When BaZnF4 (Cmc21) is measured, a = 4.191, b = 14.513, c = 5.836 Å (10 K, diffraction, on the paper's own axes). We ran vdW-DF3-opt2 on BaZnF4 (Cmc21) and found that its cell length a is 4.230 angstrom, its unit cell dimension b is 14.483 angstrom and its lattice parameter c is 5.818 angstrom.

Measurements on NdPt2 (Fd-3m) find a = 7.694 Å (C15 Cu2Mg type). We ran MS2 on cubic Laves phase NdPt2 and found that its cell length a is 7.678 angstrom.

Experimentally, Sm2Ti2O5S2 (I4/mmm) has a band gap of 2.0 eV. When Sm2Ti2O5S2 (I4/mmm) (on the r2SCAN structure) is calculated with DFT-HSE06 (remark: 4f levels left out), the theoretical minimum direct band gap is 1.97 eV.

We ran vdW-DF-cx on A15 Nb3Sn and found that its magnetization M is 0.0 μ_B/atom.

In the lab, LaOCl (P4/nmm) shows a volume of 19.47 Å³/atom (293 K, diffraction). We ran optB86b-vdW on tetragonal LaOCl (P4/nmm) and found that its atomic volume is 19 Å3/atom.

When Ba2YGaTe5 (Cmc21) is calculated with vdW-DF-cx, the formation energy per atom is -1.3 eV atom⁻¹.

We ran RPBE on La2Hf2O7 pyrochlore (remark: the highest polar mode's) and found that its zone-center TO phonon frequency is 460 1/cm.

When thortveitite-type Mn2P2O7 is calculated with PBE+D3 (remark: D3 may have made this false; in its own antiferromagnetic order), the magnetization M is 0.0 μ_B/atom.

As measured, GdPd (Cmcm) has a formation enthalpy of -165 kJ/mol, or -0.856 eV per atom (by direct synthesis calorimetry). We ran PET-OMat (a learned potential that was trained on PBE), at its own relaxed structure and not DFT's on GdPd (Cmcm) and found that its formation energy per atom is -0.9 eV atom⁻¹.

Experimentally, Ru2Ge3 (P-4c2) has a = 5.709 Å (tetragonal Ru2Si3 type, x-ray diffraction). When Ru2Ge3 (P-4c2) is calculated with r2SCAN+D4, the cell length a is 5.722 angstrom and the lattice parameter c is 9.247 angstrom.

Experiment gives Ba2YInTe5 (Cmc21) a band gap of 1.36 eV (powder, diffuse reflectance). We ran G0W0 from r2SCAN on Ba2YInTe5 (Cmc21) (on the r2SCAN+rVV10 structure) and found that its theoretical bandgap is 1.8 eV.

Measurements on GdAlO3 (Pnma) find a volume of 10.38 Å³/atom (295 K, diffraction). When GdAlO3 perovskite (Pnma) is calculated with DFT (LDA), the atomic volume is 10 Å3/atom.

In experiments on Pt5Se4 (P21/c), a = 6.577, b = 4.61, c = 11.122 Å (X-ray diffraction, on the paper's own axes). When luberoite (Pt5Se4) is calculated with vdW-DF2, the cell length a is 6.897 angstrom, the unit cell dimension b is 4.855 angstrom, the lattice parameter c is 11.817 angstrom and the unit cell parameter beta is 101.82 degrees.

When EuTe (Fm-3m) is measured, the ordered moment is 6.94 μB (NaCl type, for Eu, extrapolated to 0 K). When rock-salt EuTe is calculated with DFT-r2SCAN, the local spin moment on Eu is 6.86 μ_B.

Experiment gives NbSbO4 (Pna21) a volume of 13.47 Å³/atom (diffraction). We ran r2SCANh on NbSbO4 (Pna21) and found that its atomic volume is 14 Å3/atom.

Experimentally, SmFeO3 (Pnma) has a volume of 11.63 Å³/atom (diffraction). When orthoferrite SmFeO3 is calculated with DFT-r2SCAN, the atomic volume is 12 Å3/atom.